Calculated properties

froodite (PdBi$_2$) by DFT (PBEsol) -> density ρ 11.70 g/cm3, ΔE vs. competing phases 10 meV/atom, DOS at E$_F$ 0.37 per eV per atom [observed: density = 11.65 g/cm³ (α, X-ray density)]
Na3U4O12 (space group Im-3), (310) surface by r2SCAN meta-GGA -> surface energy 1.07 J/m²
Sc$_3$Cu$_2$Ag (space group #123), neutral V$_\text{Cu}$ defect, Cu-rich by r2SCAN+rVV10 -> energy of formation 1.21 eV
GaAlSb$_2$ (space group #160) by r2SCAN+rVV10 -> density ρ 4.90 g/cm3, ΔE vs. competing phases 3 meV/atom, atomization energy per atom 3.31 eV/atom
MgPt$_2$Al (space group #225) by r2SCAN meta-GGA -> formation energy from the elements -0.97 eV/atom
Cu$_{16}$CdSnB$_{14}$Se$_{32}$ (space group #82), no spin by r2SCANh -> volume 17.8 Å^3/atom
InS (space group I4/mmm) by evGW0 -> calculated energy gap 0.76 eV [observed: InS (orthorhombic, Pnnm): band gap = 1.9 eV]
chalcopyrite CuGaTe2 (space group I-42d) by HSE06 with spin-orbit coupling where it matters, averaged at 300 K, over all directions -> average hole effective mass (HSE06) 0.39 m0 [observed: CuGaTe2 (I-42d): hole mass = 0.65 m_e (powder, doped, 300 K, density-of-states mass from measured Seebeck and Hall data)]
Co2GaGe2 (space group P-3m1), (10-10) surface, no spin by r2SCAN meta-GGA -> surface energy 1.32 J/m²
Pt$_7$In (space group #225) by r2SCAN meta-GGA -> magnetic moment 0.00 μ_B/atom
triclinic neodymium orthoborate, U: 5, valence: 3 by r2SCAN+U, with Nd³⁺ and U = 5 eV -> r2SCAN+U bandgap with 4f electrons treated as valence 4.66 eV
TlGa$_{15}$Mo$_8$O$_{48}$ (space group #42) by r2SCAN meta-GGA -> magnetic moment 0.00 μ_B/atom
La3GeCl3 (space group I4132) by r2SCAN+rVV10 -> density ρ 4.68 g/cm3, ΔE vs. competing phases -14 meV/atom, atomization energy per atom 4.99 eV/atom, DOS at E$_F$ 0.38 per eV per atom
Zn$_2$SnGeN$_4$ (space group #31) by r2SCAN meta-GGA -> modulus of elasticity in shear 85 GPa, Young's modulus 217 GPa
CuGePSe (space group R3m) by r2SCAN meta-GGA -> density ρ 5.01 g/cm3, ΔE vs. competing phases 23 meV/atom, DOS at E$_F$ 0.12 per eV per atom
TlY3N2 (space group P63/mmc) by r2SCAN meta-GGA -> incompressibility 107 GPa
ScO (scandium monoxide) (space group #59), (031)-oriented surface by r2SCAN meta-GGA -> workfunction 3.30 eV
Cu$_2$ZnSiSeS$_3$ (space group #8) by HSE06 hybrid DFT -> formation energy from the elements -0.66 eV/atom
Y3MgIn2 (space group P-3m1) by r2SCAN+rVV10 -> volume 26.3 Å^3/atom
Sr$_2$PoO (space group #166) by r2SCAN meta-GGA -> formation energy from the elements -2.04 eV/atom
U4Ni2C5 (space group Pmmm), (110) surface by r2SCAN meta-GGA -> surface energy 1.51 J/m²
Ba15SrZr12Ti4O48 (space group Cm) by r2SCANh -> volume 14.2 Å^3/atom
CsGaO$_2$ (space group #227) by r2SCAN meta-GGA -> calculated energy gap 3.84 eV
Tb$_2$OsAl$_4$Si$_2$ (space group #139), (001)-oriented surface by r2SCAN meta-GGA -> workfunction 3.03 eV
Mg$_5$Se$_4$S (space group #71) by G₀W₀@r2SCAN -> bandgap calculated with G0W0 3.62 eV
CrIr2Zn (space group P4/mmm) by r2SCAN meta-GGA -> modulus of elasticity in shear 110 GPa, Young's modulus 286 GPa
TiO (space group Fm-3m), (100) surface by r2SCAN meta-GGA -> surface energy 0.89 J/m²
Ag2ZnGeS4 (space group Pmn21), (110) surface by r2SCAN+rVV10 -> surface energy 0.37 J/m²
Ir$_2$Si (space group #62), (010)-oriented surface by r2SCAN meta-GGA -> workfunction 5.14 eV
In18VMo2O36 (space group P1), (001) surface by r2SCAN meta-GGA -> surface energy 0.72 J/m²
Cs3AuSn4 (space group Pmmn) by r2SCAN meta-GGA -> modulus of elasticity in shear 8 GPa, Young's modulus 19 GPa
Ga (space group Cmce), (100) surface by the study of adsorption in HSE06 (starting from r2SCAN's structures) -> energy of oxygen adsorption with the Heyd–Scuseria–Ernzerhof (HSE06) functional 0.44 eV